Computed values

Q: What does DFT (r2SCAN) give for rhombohedral MgHg$_{2}$ZnS$_{4}$ (R3m, #160)?
A: The volume per atom is 23.5 A^3/atom.

Task: estimate the DFT (PBEsol) result for tetragonal Fr$_{3}$YF$_{6}$ (I4/m, #87).
Answer: volume per atom 24.3 A^3/atom

Q: What does DFT (PBEsol) give for GaAl2PSb2 (P3m1)?
A: The volume per atom is 26.1 A^3/atom.

Q: What does DFT (PBEsol) give for monoclinic Ca$_{6}$Se$_{3}$TeS$_{2}$ (C2/m, #12)?
A: The volume per atom is 25.2 A^3/atom.

Q: What does SevenNet-l3i5 (machine-learned potential) give for rhombohedral Li$_{3}$AgCl$_{4}$ (R3m, #160)?
A: The volume per atom is 22.7 A^3/atom.

Task: estimate the r2SCAN+D3(BJ) result for hexagonal WMoS$_{4}$ (P$\bar{6}$m2, #187) (uniaxially strained by -3% along [11$\bar{2}$0]).
Answer: volume per atom 17.6 A^3/atom

Task: estimate the optB88-vdW result for cubic ZrNbMoRu (F$\bar{4}$3m, #216).
Answer: volume per atom 17.0 A^3/atom

Task: estimate the DFT (PBEsol) result for Cu2MgSnSe4 (I-42m).
Answer: volume per atom 23.6 A^3/atom

Q: What does DFT (r2SCAN) give for monoclinic Mg$_{4}$TaNbN$_{6}$ (Cm, #8)?
A: The volume per atom is 13.2 A^3/atom.

Q: What does PET-OMat-S (machine-learned potential) give for tetragonal MgZnCdHgSe$_{4}$ (I$\bar{4}$, #82)?
A: The volume per atom is 27.7 A^3/atom.

Task: estimate the r2SCAN+rVV10 result for 2H-MoTe$_{2}$ (P6$_{3}$/mmc, #194) (uniaxially strained by -1% along [11$\bar{2}$0]).
Answer: volume per atom 25.6 A^3/atom
Experiment gives unstrained MoTe2 (P63/mmc) a volume of 24.96 Å³/atom (diffraction).

Task: estimate the r2SCAN+D4 result for monoclinic MgBe$_{2}$SeS$_{2}$ (Cc, #9) (uniaxially strained by -2.4% along [001]).
Answer: volume per atom 17.5 A^3/atom